Calculated properties

## hexagonal close-packed iridium, Au<sub>Ir</sub> center, 1 in 36
DFT (PBEsol) results
lattice parameter a: 2.723 Å
c lattice constant: 4.428 Å
⟨d<sub>NN</sub>⟩ (dopant site, 12-fold coordination): 2.757 Å
ΔV<sub>atom</sub>/V<sub>atom</sub>: 0.519 %

## Al<sub>5</sub>InSb<sub>6</sub> (10-10) surface in P31m, 19.6 Å film
MACE-MPA-0 (machine-learned potential) results
specific surface energy: 0.45 J m⁻²

## alpha-tin monoxide, two-dimensional structure, 2 layers
DFT-LDA results
calculated energy gap: 0.83 eV
experimental value: SnO (P4/nmm): optical gap = 4.2 eV (nanostructure, 1 layer, electron energy-loss onset)

## Ta3WO8 in C2/m
rSCAN results
remark: doubtful: it includes the strain energy of another functional's geometry
formation energy from the elements: -2.64 eV per atom

## chromium disilicide (CrSi<sub>2</sub>) in I4/mmm, Ta<sub>Cr</sub> center, 1 in 9
vdW-DF results
N(E) within ~0.4 eV of E<sub>F</sub>: 0.217 states/eV per atom

## Bi<sub>3</sub>SbS<sub>3</sub>Te<sub>3</sub> (010) surface in Cm, 4.2 Å film
HSE06@PBE results
calculated smallest valence-to-conduction band gap at the same k-point: 2.476 eV

## Rb<sub>2</sub>CdI<sub>3</sub>Cl in Immm
B3LYP results
calculated energy gap: 3.24 eV

## MnCoP (010) surface in Pnma, 3.4 Å film
DFT (PBEsol) results
net magnetization: 1.10 μ_B/atom

## GeC<sub>3</sub>O<sub>8</sub> in C2, B<sub>C</sub> center (site 2 of 2), 1 in 6
DFT (PBEsol) results
lattice parameter a: 6.016 Å
b: 5.982 Å
c lattice constant: 6.083 Å
⟨d<sub>NN</sub>⟩ (dopant site, 4-fold coordination): 1.474 Å
ΔV<sub>atom</sub>/V<sub>atom</sub>: 2.732 %

## Bi4Sb4Te3Se3 in Cm
PET-OMAD-S+D3(BJ) (machine-learned potential) results
bulk modulus K: 50 GPa

## MnNi<sub>2</sub>Cl<sub>6</sub> in C2/m, two-dimensional structure, 2 layers
rev-vdW-DF2 results
conduction band minimum below the vacuum level: 5.80 eV

## CoAl in R-3m, (10-10) surface, 6.2 Å film
rev-vdW-DF2 results
N(E) within ~0.2 eV of E<sub>F</sub>: 1.006 states/eV per atom
spin polarization P close to the Fermi level: -29.30 %
maximum local spin moment: 0.887 μ_B

## titanium aluminum carbide 312 MAX phase, Mo<sub>Ti</sub> center (3-fold site), 16.7% Mo
revPBE results
remark: doubtful: the average over energy may be far from the value at the Fermi level itself, and can even change the other way
N(E) within ~0.4 eV of E<sub>F</sub>: 0.329 states/eV per atom

## SrMgSe<sub>2</sub> in P4/mmm
HSE06 hybrid DFT results
calculated energy gap: 1.79 eV

## ThOs<sub>2</sub>Si<sub>2</sub> in I4/mmm, Ru<sub>Os</sub> center, 1 in 10
DFT (PBEsol) results
substitutional energy: -0.46 eV

## ordered Zr<sub>0.5</sub>Ti<sub>0.5</sub>Ge (010) surface in Amm2, 3.9 Å film
DFT (PBEsol) results
remark: doubtful: it includes the strain energy of another functional's geometry
specific surface energy: 1.90 J m⁻²

## Li2FeNiO4 in I-4m2, (100) surface, 3.9 Å film
PW91 results
remark: doubtful: it includes the strain energy of another functional's geometry
specific surface energy: 0.51 J m⁻²

## Na<sub>2</sub>Ag<sub>3</sub>Cl<sub>5</sub> in C2/m
DFT (PBEsol) results
G<sub>VRH</sub>: 11.15 GPa
VRH Young's modulus: 30.70 GPa

## La3Mg in Pm-3m, (111) surface, 8.7 Å film
DFT (PBE) results
remark: doubtful: it includes the strain energy of another functional's geometry
specific surface energy: 0.73 J m⁻²

## Fe2CoNi in P4/mmm, (110) surface, 4.1 Å film
DFT-LDA results
work function: 5.12 eV

## BeTiB (11-20) surface in P-6m2, 4.9 Å film
DFT (PBE) results
N(E) within ~0.2 eV of E<sub>F</sub>: 0.682 states/eV per atom

## LaMnSi in P4/nmm
DFT (PBEsol) results
volume per atom: 19.7 Å³ per atom

## ordered Bi<sub>2</sub>S<sub>1.5</sub>Te<sub>1.5</sub>, two-dimensional structure
DFT (PBE) results
conduction band minimum below the vacuum level: 5.06 eV

## FeCoNi (100) surface in I4mm, 3.7 Å film
DFT (PBEsol) results
specific surface energy: 2.74 J m⁻²

## IrPtO<sub>4</sub> (010) surface in Cmmm, 12.9 Å film
DFT (PBE) results
specific surface energy: 1.15 J m⁻²

## WMoS2Te2 in Cm, sheet, 2 layers
DFT-LDA results
CBM effective mass: 0.47 m_e

## MgZn<sub>4</sub>CdO<sub>6</sub> in C2
DFT (PBE) results
hole eff. mass (directional harmonic avg.): 0.421 m_e
ΔH<sub>mix</sub> relative to MgZn<sub>5</sub>O<sub>6</sub> (C2) and MgCd<sub>5</sub>O<sub>6</sub> (C2): 11.28 meV atom⁻¹

## ZrNbN<sub>2</sub> in P4/mmm
DFT (PBE) results
density: 7.704 g/cm3
mean distance to the closest neighbouring atom: 2.253 Å
average distance d<sub>avg</sub> from Zr to the 6 nearest atoms: 2.253 Å
average distance d<sub>avg</sub> from Nb to the 6 nearest atoms: 2.253 Å

## Ga<sub>2</sub>NAs (11-20) surface in P3m1, 7.1 Å film
PBEsol+D3(BJ) results
conduction band minimum below the vacuum level: 4.30 eV

## PbSiGe<sub>2</sub> in Pmn2<sub>1</sub>, V<sub>Ge</sub><sup>0</sup> center (next to 1 Pb and 3 Si), 32-atom cell, from the pure elements
SevenNet-l3i5 (machine-learned potential) results
E<sub>f</sub>: 0.89 eV

## W2MoGeSi5 in Cm, (010) surface, 4.6 Å film
r2SCAN meta-GGA results
work function: 4.54 eV

## HfSnO<sub>4</sub> in P2/c
DFT (PBE) results
shortest nearest-neighbor distance: 2.068 Å